DFT results

## 4H-SiC, initial space group P63mc
GGA-PBE results
E − E(R3m): 0.24 meV atom⁻¹

## CrPdGe [Pnma]
GGA-PBE results
atomic volume: 15.5 Å3/atom

## tetragonal SrSnO₃
DFT-LDA results
computed VBM–CBM gap: 1.41 eV
experiment: SrSnO3 (Pnma): optical gap = 3.88 eV (298 K, direct allowed, undoped sample, UV-visible absorption)

## TiFe [Pm-3m], at 8 GPa
WC results
average electron speed at the Fermi level: 4.370 10⁵ m/s
ħω_p (directional average): 3.842 eV
direction-averaged resistivity scaling figure of merit (ρ0λ): 19.02 10⁻¹⁶ Ω m²

## ZnCd2WN4 [Pc], -0.75% biaxial strain in the (001) plane
GGA-PBE results
effective mass of electrons: 0.77 m_e

## Ti₇NiSi₈ [Pm]
GGA-PBEsol results
E_form: -0.72 eV atom⁻¹

## WTi₂V₂C₅ [R3m], under biaxial strain of +2.4% in the (0001) plane
GFN1-xTB (tight binding) results
ΔE vs. the undeformed cell: 16.15 meV atom⁻¹
mean in-plane stress σ∥ (positive = tensile): 11.07 GPa

## CdZn₃S₃Se [P3m1]
Stillinger-Weber (force field) results
atomic volume: 21.8 Å3/atom

## Mn₅O₈ [C2/m]
DFT-LDA results
remark: doubtful: it includes the strain energy of another functional's geometry
E_form: -1.88 eV atom⁻¹

## AuAlTeSe [P4/nmm], under biaxial strain of -1.5% in the (001) plane
LDA (VWN) results
density of states within about 0.2 eV of the Fermi energy: 0.233 states/eV per atom

## NiCo9Al2 [P-3m1], at 2.5 GPa
GGA-PBEsol results
net magnetic moment μ: 1.09 μ_B/atom

## LaZn₃PAs₂ [P6̄m2], same cell size and shape as YZn₃PAs₂
GGA-PBE results
remark: doubtful: the gap is so narrow that the bands may be crossed or inverted
computed direct gap Eg,dir: 0.690 eV

## VAl3O6 [R3]
r²SCAN results
highest spin moment of any atom: 1.838 Bohr magnetons

## LuInScAlO₆ [R3]
MACE-MPA-0 (machine-learned potential) results
atomic volume: 11.7 Å3/atom

## PdNi₃Ge₂Si₂ [Pm], under uniaxial strain of +2% in the [001] direction
GGA-PBEsol results
maximum distance from Si to its first-shell neighbors: 2.818 Å
⟨ε⊥⟩: -0.727 %

## cubic LuH₂, under biaxial strain of -0.5% in the (111) plane
CHGNet 0.3.0 (machine-learned potential) results
remark: without LO-TO splitting
highest Γ-point phonon frequency: 787 cm⁻¹
experiment: unstrained LuH2 (Fm-3m): highest zone-centre phonon = 1200 cm⁻¹ (powder, Raman spectroscopy)